Calculated properties

| Compound | Space group | System | measured | Theory | Remark | Result |
|---|---|---|---|---|---|---|
| CsCl-type RuSi | - | Au replacing Ru (AuRu), 1 out of 16 | - | DFT-r2SCAN | - | density of states N(E) averaged over approximately EF ± 0.4 eV 0.305 states/eV per atom |
| ordered Ga₀.₇₅Al₀.₂₅N | R3m, rhombohedral | As replacing N (AsN) (site 4 of 4), 1 out of 16 | - | DFT-r2SCAN | - | substitution energy E_sub 4.7 eV |
| Mg₄Au₃As | R-3m, rhombohedral | - | - | PET-MAD-S 1.6 (machine-learned potential) | - | Voigt–Reuss–Hill shear modulus 21.74 GPa; Hill Young's modulus EH 59.20 GPa; single-crystal elastic constant C11 118.0 GPa; single-crystal elastic constant C12 66.69 GPa; single-crystal elastic constant C13 54.54 GPa; single-crystal elastic constant C33 76.44 GPa |
| Ga4SeS3 | C2/m | sheet, 1 layer | - | r2SCAN+D3(BJ)-ATM | - | E_form -0.7 eV per atom |
| Sr₂Pd₆Ga | C2/m, monoclinic | - | - | DFT (LDA) | doubtful: it includes the strain energy of another functional's geometry | E_form -0.6 eV per atom |
| KCuC₂ | P4₂/mmc, tetragonal | neutral K self-interstitial (Kᵢ), 32 atoms/cell | - | DFT-r2SCAN | - | maximum host-atom displacement 0.644 Å |
| Co₃PtPd | R3m, rhombohedral | neutral Pt on the Pd site (PtPd), 35 atoms/cell | - | DFT-r2SCAN | - | density of states N(E) averaged over approximately EF ± 0.4 eV 0.898 states/eV per atom; near-EF spin polarization -67.32 %; total magnetic moment per cell 44.55 Bohr magnetons; largest atomic spin magnetic moment 2.110 Bohr magnetons |
| Rh₂CoAl | P3m1, trigonal | - | - | DFT-r2SCAN | - | average volume per atom 13 Å3/atom |
| (110) Co₃Al surface | Fm-3m, cubic | 7.9 Å thick | - | DFT-r2SCAN | - | density of states N(E) averaged over approximately EF ± 0.2 eV 0.538 states/eV per atom; near-EF spin polarization -42.45 %; largest atomic spin magnetic moment 2.176 Bohr magnetons |
| (100) Y₂InSn₂ surface | P4/mbm, tetragonal | 11.6 Å thick | - | DFT-r2SCAN | - | average nearest-neighbor distance 2.995 Å; z_max − z_min of the slab's atomic positions 10.02 Å; minimum distance between any two atoms 2.870 Å |
| TaPd₁₄Cu | P4/mmm, tetragonal | - | - | DFT-PBEsol | - | density of states N(E) averaged over approximately EF ± 0.4 eV 1.041 states/eV per atom |
| In2GaAl2As5 | Imm2 | (010) surface, 4.1 Å film | - | DFT (LDA) | - | ionization energy 5.4 eV |
| Mn₃V₉Si₄ | Pm-3m, cubic | - | - | MACE-MPA-0 (machine-learned potential) | - | Voigt–Reuss–Hill shear modulus 31.92 GPa; Hill Young's modulus EH 90.53 GPa; maximum zone-centre vibrational frequency of the computational cell 348.1 cm⁻¹; νH 0.418; longitudinal wave speed cL in a polycrystal 6.047 km/s; transverse sound velocity vt of the polycrystalline aggregate 2.271 km/s |
| ZrFeNi₂Pd₂ | Imm2, orthorhombic | - | - | DFT-r2SCAN | - | E_form -0.3 eV per atom |
| (10-10) CoPdSb₂ surface | P-3m1, trigonal | 17.1 Å thick | - | DFT-r2SCAN | - | average nearest-neighbor distance 2.564 Å; z_max − z_min of the slab's atomic positions 15.82 Å; minimum distance between any two atoms 2.470 Å |
| (110) BaPdCuGa₂ surface | P4/nmm, tetragonal | 8.7 Å thick | - | DFT-r2SCAN | - | specific surface energy 0.9 J/m² |
| RuSnPb₇ | P-6, hexagonal | - | - | r2SCAN+SOC | - | average volume per atom 28 Å3/atom |
| CrB-type MnB | - | - | - | DFT-r2SCAN | - | density of states N(E) averaged over approximately EF ± 0.2 eV 0.317 states/eV per atom; average electron speed at the Fermi level 3.369 10⁵ m/s; near-EF spin polarization 10.02 %; largest atomic spin magnetic moment 2.234 Bohr magnetons |
| Cd₃HgSe₂Te₂ | Amm2, orthorhombic | - | - | DFT-PBEsol | - | Voigt–Reuss–Hill shear modulus 13.99 GPa; Hill Young's modulus EH 38.10 GPa; νH 0.362 |
| HfCuSi₂ | P4/nmm, tetragonal | - | - | DFT-HSE06 | - | theoretical band-gap energy 0.0 eV |
| UAs₂ | P4/nmm, tetragonal | - | volume 21.15 Å³/atom (diffraction) | DFT-PBEsol | - | average volume per atom 20 Å3/atom |
| (001) Ca₂RhF₈ surface | C2/m, monoclinic | 12.7 Å thick | - | DFT-HSE06 | - | largest atomic spin magnetic moment 0.665 Bohr magnetons |
| (010) MnFe₃Co surface | Imm2, orthorhombic | 7.0 Å thick | - | DFT-r2SCAN | doubtful: it includes the strain energy of another functional's geometry | specific surface energy 1.8 J/m² |
| theta-Al₂Cu | - | vanadium replacing Cu, x_V = 25% | - | DFT-r2SCAN | - | unit-cell edge length a 6.024 Å; c-axis lattice parameter 4.917 Å; mean dopant–neighbour distance over the 10 closest atoms 2.571 Å; change in average atomic volume 3.265 % |